Computed values

crystal, space group, system, functional, remark, result, experiment
Cs₂LiBiF₆, Fm3̄m, "gap: HSE06, wavelength: 589, thickness: 500", "an independent-particle absorption spectrum (r²SCAN, shifted to HSE06's gap)", -, calculated absorption onset offset E_onset − Eg 0.57 eV; variation of the optical absorption onset with polarisation 0.00 eV; α at λ = 589 nm 0.00 per μm; theoretical maximum solar cell efficiency for a film 500 nm thick 0.0 %; 589 nm refractive index 1.65; birefringence at 589 nm 0.000, -
Rb₂HfF₆, P3̄m1, -, HSE06, -, calculated min. direct gap 9.30 eV; theoretical density 4.72 g/cm³, -
LiTaS₃, Cmcm, -, HSE06, -, calculated min. direct gap 0.73 eV, -
CsTi₂Po₂O, P4/mmm, "double counting: fixed, kelvin: 600", PBEsol+DMFT at 600 K with a fixed double counting, -, "minimum of the magnetic-ion character at the VBM and at the CBM (DMFT, 0 if gapless or if the gap is set by a wide band) 0.0 %", -
V2MoO8, P1, -, r²SCAN+rVV10, -, theoretical density 3.81 g/cm³; formation energy with respect to competing phases 25 meV/atom; energy of cohesion 5.84 eV/atom, -
LiV2F6, P42/mnm, -, PBE, -, theoretical density 3.54 g/cm³; formation energy with respect to competing phases -14 meV/atom; energy of cohesion 4.95 eV/atom; electronic density of states at the Fermi level N(EF) 0.49 per eV per atom, -
V₂O₃, Pbcn, -, r²SCAN+U, the magnetic order is undecided, largest atomic magnetic moment 1.55 μ_B; magnetization 0.95 T; energy change from FM to the most stable non-FM ordering 0.0 meV per magnetic atom, "V2O3 (monoclinic, C2/c): ordered moment = 1.2 μB (for V, neutron diffraction)"
CsRbSn₂I₆, Fm3̄m, temperature: 300, "PET-OMAD, anharmonic (SCPH), on a structure that the potential relaxed and DFT didn't", -, "static frequency of the softest supercell mode at 300 K from SCPH with an MLIP -15 cm⁻¹; SCPH static frequency of the lowest cell-doubling phonon at 300 K with an MLIP -15 cm⁻¹; anharmonicity measure σ^A at 300 K (SCPH, MLIP) 0.72", -
CaCrO3, Pnma, -, r2SCAN, -, theoretical density 4.45 g/cm³; energy of cohesion 5.50 eV/atom, -
CsRbBr2, R-3m, -, r²SCAN+rVV10, -, theoretical density 3.61 g/cm³; formation energy with respect to competing phases 25 meV/atom; energy of cohesion 3.14 eV/atom, -
Tl2HgSe4, I-4, -, HSE06, -, calculated min. direct gap 0.57 eV, -
CuNi₄O₈, C2/m, -, r²SCAN+U, -, mean atomic volume 10.2 Å³/atom, -
jacobsite (MnFe₂O₄), -, transition: Curie, "r²SCAN disordered spins, mean field", -, mean-field TC from the disordered local moment (DLM) state 813 K, -
cubic perovskite KMgF₃, -, -, GW (G0W0@r²SCAN), -, calculated bandgap 12.42 eV, -
CdPO₃F, R3̄, -, r²SCAN+rVV10, -, mean atomic volume 13.4 Å³/atom, -
PrSn3, Pm-3m, -, PBE, -, mean atomic volume 27.7 Å³/atom, volume = 26.37 Å³/atom (diffraction)
MnPa₂O₆, Cmcm, -, r²SCAN+U, -, total magnetic moment per atom 0.00 μ_B/atom, -
LiAlTe2, I-42d, -, PBE, -, formation enthalpy -0.72 eV/atom, -
C3PN3, R3c, -, r²SCAN+D4, -, calculated bandgap 4.05 eV, -
LiSrF3, Pm-3m, -, r²SCAN0, -, formation enthalpy -3.85 eV/atom, -
K2PtAs2, Pnma, -, HSE06, -, calculated bandgap 1.88 eV, -
ScP3O9, Cc, -, r2SCAN, -, clamped-ion permittivity ε∞ computed with the r2SCAN functional 2.66, -
Th₂Ru₂Sn, Cmmm, treated as non-magnetic, r2SCAN, -, K0 109 GPa, -
CuReO4, P63, -, r2SCAN, -, calculated min. direct gap 1.94 eV, -